Computed values

optB88-vdW run on ruthenium diselenide (Pa3̄) finished: G_VRH = 90.10 GPa, modulus of elasticity (Hill average) = 220.6 GPa, single-crystal elastic constant C11 = 294.7 GPa, single-crystal elastic constant C12 = 52.64 GPa, single-crystal elastic constant C44 = 73.84 GPa
DFT-PBEsol run on Al₄In₂P₅Sb (P3m1), +1.5% biaxial strain in the (10-10) plane finished: volume = 23.8 Å3/atom
DFT (LDA) run on VBr₂Cl (Ama2) finished: magnetization M = 0.39 μB/atom
PET-OMat-S (machine-learned potential) run on CuTiSc (P6̄2m) finished: single-crystal elastic constant C44 = 53.22 GPa, Hill-averaged Poisson ratio = 0.337, polycrystalline longitudinal sound velocity = 5.307 km/s, transverse acoustic velocity vT in polycrystalline form = 2.633 km/s, Debye temperature from elastic constants = 336.9 K
PET-OMat-S (machine-learned potential) run on ordered In₀.₂Ga₀.₈As₀.₆P₀.₄ (R3m) finished: formation enthalpy = -0.31 eV atom⁻¹
DFT-HSE06 run on Ti2Ni3Cu3 (R32) finished: computed Eg = 0.00 eV
DFT-r2SCAN run on RhV₃Sc₂ (R3̄m) finished: density ρ = 5.854 g cm⁻³, ⟨dNN⟩ = 2.697 Å, lattice parameter a = 5.060 Å, length of lattice vector c = 13.26 Å, mean Sc-site bond distance (CN = 16) = 3.071 Å
DFT-PBEsol run on NbAu4 (I4/m) finished: volume = 17.0 Å3/atom
HSE03 run on VKN₂ (Fd3̄m), on the lattice of RbVN2 finished: computed Eg (direct) = 1.098 eV
DFT-PBEsol run on Magnéli phase Ti₉O₁₇, +2% biaxial strain in the (010) plane finished: volume = 10.6 Å3/atom; vs lab value: unstrained Ti9O17 (P-1): volume 10.53 Å³/atom (diffraction)
DFT-HSE06 run on Cd2LaPt (Cmcm) finished: DOS near EF (about ±0.2 eV) = 0.313 states/eV per atom
DFT-r2SCAN run on CoFe₅MnGe (P2/m), P2/m order with 32% unlike pairs finished: formation enthalpy = -0.09 eV atom⁻¹